Calculated properties

PdCu2Ga [P4/mmm] was studied in SCAN, where its volume equals 12.9 Å³/atom.

Y2LiSi2 [P4/mbm] was studied in AM05, where its volume equals 20.8 Å³/atom.

Within r2SCAN, InPSSe3 [P1] is found to have a volume of 27.9 Å³/atom.

Within rVV10, SnMgSeTe [P63mc] is found to have a volume of 32.4 Å³/atom.

Within PET-MAD-S 1.6+D3(BJ) (machine-learned potential), In3Al2AsSb4 [R3m] (at 2 GPa) is found to have a volume of 29.7 Å³/atom.

ScCu2InO4 [P-3m1] was studied in LDA, where its volume equals 12.8 Å³/atom.

HfGe2TiO8 [Cmm2] was studied in r2SCAN, where its volume equals 10.4 Å³/atom.

Within PET-MAD-S 1.6 (machine-learned potential), Na2LiRhH6 [P-3m1] (-0.8% biaxial strain in the (0001) plane) is found to have a volume of 11.3 Å³/atom.

WTi [Fd-3m] was studied in PBEsol, where its volume equals 15.7 Å³/atom.

Within r2SCAN, Cs4OBrI [I4mm] is found to have a volume of 45.7 Å³/atom.

cubic antiperovskite Sr3SnO (-0.8% uniaxial strain along [001]) was studied in AM05, where its volume equals 26.7 Å³/atom.

NaAgC2 [P4/mmm] was studied in r2SCAN, where its volume equals 18.3 Å³/atom.

Within r²SCAN+D3(BJ), rhombohedral WS2 (-1.2% uniaxial strain along [1-100]) is found to have a volume of 17.8 Å³/atom. As measured, unstrained WS2 (R3m) has a volume of 17.74 Å³/atom (diffraction).

Within PBEsol, In2Al3As5 [I-4m2] is found to have a volume of 24.8 Å³/atom.

Within PBEsol, RbNa2H3 [Immm] is found to have a volume of 18.0 Å³/atom.

gamma-TiCu [P4/nmm] (-3% biaxial strain in the (110) plane) was studied in r²SCAN+D3(BJ), where its volume equals 13.2 Å³/atom. In the lab, unstrained TiCu (P4/nmm) shows a volume of 14.22 Å³/atom (diffraction).

Within r2SCAN, Ag2PbSnS2Se2 [C2] is found to have a volume of 26.2 Å³/atom.

SrZnInGa2 [C2] was studied in HSE06, where its volume equals 22.7 Å³/atom.

Within PBEsol, BaPbSe2 [P4/mmm] is found to have a volume of 31.8 Å³/atom.

Cu2In4SbPTe4 [C222] was studied in PET-MAD-S 1.6 (machine-learned potential), where its volume equals 30.2 Å³/atom.

GaO [Imm2] (+0.5% uniaxial strain along [010]) was studied in LAK, where its volume equals 15.9 Å³/atom.

Rb3YCl6 [R-3] was studied in HSE06, where its volume equals 36.3 Å³/atom.

Within SevenNet-l3i5 (machine-learned potential), WMoIrCu [Pmmm] is found to have a volume of 14.8 Å³/atom.

Within SevenNet-l3i5 (machine-learned potential), MoFe2AlN [P4/mmm] is found to have a volume of 11.4 Å³/atom.

Within HISS, ScAgAl [Amm2] is found to have a volume of 19.0 Å³/atom.

Mg2Ge2P3Sb [C2] was studied in PBEsol, where its volume equals 23.9 Å³/atom.

MgTaIr2 [Fm-3m] was studied in SG4, where its volume equals 15.3 Å³/atom.

Sc2TiN3 [I4/mmm] was studied in SevenNet-l3i5 (machine-learned potential), where its volume equals 10.8 Å³/atom.

CoSnO2 [P63/mmc] was studied in PET-OMat-S (machine-learned potential), where its volume equals 12.6 Å³/atom.

RbLiCdTe2 [I-4m2] was studied in PET-OMAD-S (machine-learned potential), where its volume equals 31.1 Å³/atom.

Within LDA, InGaSc2N4 [R3m] is found to have a volume of 13.5 Å³/atom.

Within LDA, VMnGa [I4mm] is found to have a volume of 12.0 Å³/atom.